We ran DFT-PBEsol on HfZrGe2O8 [I-4m2] and found that its enthalpy of formation is -2.69 eV per atom.
When a sheet of Pt4SeS7 [P3m1] (1 layer) is calculated with PBE+D3(BJ), the enthalpy of formation is -0.32 eV per atom.
When a neutral As vacancy (site 3 of 3) in Al2PAs [Cm] (48-atom cell) is calculated with optB86b-vdW (remark: doubtful: the moment doesn't fit the electron count, so bands are partly filled on this k-mesh), the net spin magnetic moment per cell is 0.874 μ_B and the highest spin moment of any atom is 0.039 μ_B.
When the (11-20) face of Ga2PAs [P3m1] (5.9 Å film) is calculated with HSE06@PBE, the valence band maximum below the vacuum level is 5.84 eV.
When the (111) surface of L12 Pt3Mn [Pm-3m] (9.1 Å film) is calculated with RPBE, the near-E_F spin polarization is -4.28 % and the highest spin moment of any atom is 4.005 μ_B.
We ran DFT-PBE on the (001) face of Fe2Co intermetallic [Fmmm] (18.1 Å film) and found that its surface energy per unit area is 2.47 J/m².
We ran HSE06@PBE on rock-salt BaS [Fm-3m] and found that its calculated min. direct gap is 3.263 eV. Measurements on it find a smallest direct gap of 3.94 eV (NaCl type, single crystal, 2 K, direct gap at X point).
We ran PET-OMat-S (machine-learned potential) on NiCdSn2 intermetallic [P-3m1] and found that its Hill-averaged shear modulus G_H is 28.37 GPa, its isotropic Young's modulus in the Voigt–Reuss–Hill (VRH) scheme is 74.11 GPa, its elastic tensor component C11 is 103.7 GPa, its elastic tensor component C12 is 42.87 GPa, its elastic tensor component C13 is 44.77 GPa and its elastic tensor component C33 is 101.1 GPa.
We ran hybrid DFT (HSE06) on a (010) thin film of cadmium tin oxide (Cd2SnO4) (about 10 Å thick, with Mg for the outermost Cd) and found that its calculated energy band gap is 2.83 eV.
When alpha-cristobalite SiO2 is calculated with B3LYP, the calculated largest energy gap near the Fermi level is 7.483 eV and the calculated HOMO-LUMO gap is 7.483 eV. Experimentally, SiO2 (P3221) has an optical gap of 8.5 eV (the onset of absorption, not the exciton's peak, at 80 K, by optical absorption, on a single crystal).
We ran DFT-PBEsol on barium strontium scandium sulfide (Ba2SrSc2S6) [I4mm] and found that its mass per unit volume is 3.687 g/cm³, its average distance from each atom to its closest neighbor is 2.599 Å, its a-axis lattice constant is 4.882 Å, its lattice parameter c is 24.36 Å, its average distance d_avg from Ba to the 8 nearest atoms is 3.273 Å and its average distance d_avg from Sr to the 8 nearest atoms is 3.323 Å.
When Sb replacing W in WMoS2Se2 [P-6m2] (1 in 4) is calculated with r2SCAN+rVV10 (remark: doubtful: it includes the strain energy of another functional's geometry), the substitution energy is 4.84 eV.
When a neutral Nb monovacancy in niobium molybdenum nitride (Nb2MoN3) [P-6m2] (24-atom cell) is calculated with DFT-PBEsol (remark: doubtful), the average DOS within approximately ±0.4 eV of the Fermi level is 0.353 states/eV per atom.
When Na2HF [P4/mmm] is calculated with GW (G0W0 from PBE), the calculated energy band gap is 6.82 eV.
We ran DFT-PBE on the (11-20) surface of CuPt-ordered GaAlAs2 [R3m] (6.0 Å film) and found that its valence band maximum below the vacuum level is 5.16 eV.
We ran PBE+D3(BJ) on a neutral S monovacancy in demicheleite-(Br) (BiSBr) (24-atom cell, from the pure elements) and found that its defect formation enthalpy ΔH_f is 1.74 eV.
We ran DFT-PBEsol on BeCdHg2Zn4Se4Te4 [Fmm2] and found that its average volume per atom is 26.5 Å³ per atom.
We ran DFT (LDA) on a sheet of GeSb2SeTe3 [R3m] (1 layer) and found that its energy of cleavage is 0.32 J/m².
When CdSnS3 [R3m] is calculated with PBE+D3(BJ), the a-axis lattice constant is 3.844 Å, the lattice parameter c is 25.30 Å, the mass per unit volume is 5.037 g/cm³, the average distance from each atom to its closest neighbor is 2.565 Å and the mean interlayer d-spacing is 8.432 Å.
We ran DFT-PBE on the (11-20) face of Ga5P2As3 [R3m] (6.0 Å film) and found that its electron affinity χ is 4.75 eV.
We ran PET-OMAD-S (machine-learned potential) on the (001) face of C49-TiSi2 (5.4 Å film) and found that its surface energy per unit area is 1.94 J/m².
When a (100) thin film of TaAl3 intermetallic (about 8 Å thick, with Cu for the outermost Al) is calculated with PW91, the average DOS within approximately ±0.2 eV of the Fermi level is 0.904 states/eV per atom.
When a neutral Li monovacancy in LiGaSSe [P3m1] (36-atom cell, from the pure elements) is calculated with DFT-PBEsol (remark: doubtful: it includes the strain energy of another functional's geometry), the defect formation enthalpy ΔH_f is 2.55 eV.
When the (11-20) face of GaAl4As4Sb [R3m] (6.1 Å film) is calculated with DFT-PBE, the electron affinity χ is 4.88 eV.
When the (110) face of cubic K2SiF6 [Fm-3m] (8.8 Å film) is calculated with DFT-PBE, the electron affinity χ is 1.66 eV.
When a neutral Mg vacancy in CaMgO4 [P21/c] (24-atom cell) is calculated with DFT-PBEsol, the net spin magnetic moment per cell is 2 μ_B and the highest spin moment of any atom is 0.203 μ_B.
When a (110) thin film of vanadium platinum silicide (VPtSi) (about 8 Å thick (on the ordered crystal's own axes), with Nb for the outermost Si) is calculated with DFT-PBEsol, the calculated energy band gap is 0.00 eV.
We ran DFT-PBE on a neutral Cu interstitial defect in wurtzite AlAs (36-atom cell) and found that its maximum host-atom displacement is 0.057 Å.
We ran DFT-PBEsol on a neutral Si monovacancy (site 1 of 2) in Ge3Si3N8 [C2] (28-atom cell) and found that its average outward relaxation of the first-neighbor shell around the defect is 0.076 Å and its maximum host-atom displacement is 0.188 Å.
We ran PBE+D3 on the (010) face of barium calcium fluoride (BaCa2F6) [Immm] (8.7 Å film) and found that its electron affinity χ is 2.07 eV.
When a neutral Sb vacancy (site 3 of 3) in a sheet of ScSb3Se2Te4 (20-atom cell) is calculated with DFT-PBE (remark: doubtful: the cell, or its vacuum, may be too small for this result), the average outward relaxation of the first-neighbor shell around the defect is 0.119 Å and the maximum host-atom displacement is 0.713 Å.
When a sheet of MgSn4GeO6 is calculated with DFT (r2SCAN) (remark: doubtful: the cell and its end members may not have kept one structure), the mixing energy relative to isostructural MgSn5O6 and MgGe5O6 sheets is 1.099 meV per atom.